DFT results

We ran DD-r2SCANH on InS in No. 194 (4 GPa) and found that its theoretical E_g is 2.17 eV. Experiment gives InS (orthorhombic, Pnnm) at ambient pressure a band gap of 1.9 eV.
When Al₂Cr₆O in No. 164 is calculated with hybrid DFT (HSE06), the theoretical E_g is 0.00 eV.
When PuIn2 in Cmmm (+1.5% biaxial strain in the (100) plane) is calculated with PBEsol+SOC (remark: not the ground state), the theoretical E_g is 0.00 eV.
We ran PBEsol+DMFT on Bi₂FeNaO₆ in No. 146 and found that its theoretical E_g is 1.54 eV.
We ran DFT (r2SCAN) on CaOsPtSi2 in I-4m2 and found that its theoretical E_g is 0.00 eV.
When CoMoWTi in No. 44 (uniaxial strain ∥ [010]: -0.5%) is calculated with PBEsol+DMFT, the theoretical E_g is 0.00 eV.
We ran hybrid DFT (HSE06) on InAu₂AgSb₂ in No. 115 and found that its theoretical E_g is 0.00 eV.
When C₄H₅N₂O₃P in No. 14 (2 GPa) is calculated with AK13, the theoretical E_g is 2.64 eV.
We ran hybrid DFT (HSE06) on AgBC4N4 in P-43m and found that its theoretical E_g is 6.07 eV.
When Ir7Sn in Fm-3m is calculated with DFT (PBEsol), the theoretical E_g is 0.00 eV.
We ran WC on Nb₂TiSi₂C₅ in No. 156 (at the lattice parameters of ZrNb₂Si₂C₅) and found that its theoretical E_g is 0.00 eV.
We ran vdW-DF-cx on AsNO₂F₆ in No. 12 (1 GPa) and found that its theoretical E_g is 3.22 eV.
When CrTa₂Hf₃N₆ in No. 156 is calculated with sX-LDA, the theoretical E_g is 0.00 eV.
When Mg₃S₂Se in No. 160 is calculated with hybrid DFT (HSE06), the theoretical E_g is 3.83 eV.
When Ba2NbMoO6 in Fm-3m (at 20 GPa) is calculated with DFT-LDA (remark: not the ground state), the theoretical E_g is 0.00 eV.
We ran DFT (PBEsol) on PdPbBN in No. 129 and found that its theoretical E_g is 0.00 eV.
We ran hybrid DFT (HSE06) on Ga₅RhU in No. 123 (uniaxial strain ∥ [100]: +2.4%) and found that its theoretical E_g is 0.00 eV.
When Cd2Hg4S3Se3 in P3m1 is calculated with HSE12s, the theoretical E_g is 0.52 eV.
We ran PBEsol+DMFT on MnS₂ in No. 164 and found that its theoretical E_g is 0.00 eV. Experiment gives MnS2 (Pa-3) a band gap of 2.0 eV (approximate value quoted from Zhou et al.).
We ran TM on SrCu2AsF8 in P-1 and found that its theoretical E_g is 0.00 eV.
When Pb₂GeI₆ in No. 166 is calculated with r2SCAN+rVV10, the theoretical E_g is 2.03 eV.
When Mn2FePt9 in P-3m1 is calculated with HISS, the theoretical E_g is 0.00 eV.
We ran hybrid DFT (HSE06) on FeSrBa₂O₆ in No. 87 and found that its theoretical E_g is 0.00 eV.
We ran hybrid DFT (HSE06) on NaBe4P3 in R-3m (on the lattice of NaBe4As3) and found that its theoretical E_g is 1.53 eV.
When OsTa₃ in No. 223 (uniaxial strain ∥ [110]: +0.75%) is calculated with DFT (PBEsol), the theoretical E_g is 0.00 eV.
We ran hybrid DFT (HSE06) on Sn₄Te₃SeH₄I₄ in No. 160 and found that its theoretical E_g is 0.55 eV.
When HgCdSe₂ in No. 74 is calculated with hybrid DFT (HSE06), the theoretical E_g is 0.00 eV.
We ran HSE06+D3(BJ) on C5H7N3O3 in P21/c (at 6 GPa) and found that its theoretical E_g is 2.73 eV.
We ran hybrid DFT (HSE06) on Ru₂Ca₂N₃ in No. 12 and found that its theoretical E_g is 0.00 eV.
We ran hybrid DFT (HSE06) on AlAgRu₃Ta₃ in No. 25 and found that its theoretical E_g is 0.00 eV.
When Zn₄CoMgO₆ in No. 143 is calculated with PBEsol+SOC, the theoretical E_g is 0.00 eV.
When RbTe in No. 189 (1 GPa) is calculated with LC-ωPBE, the theoretical E_g is 5.98 eV.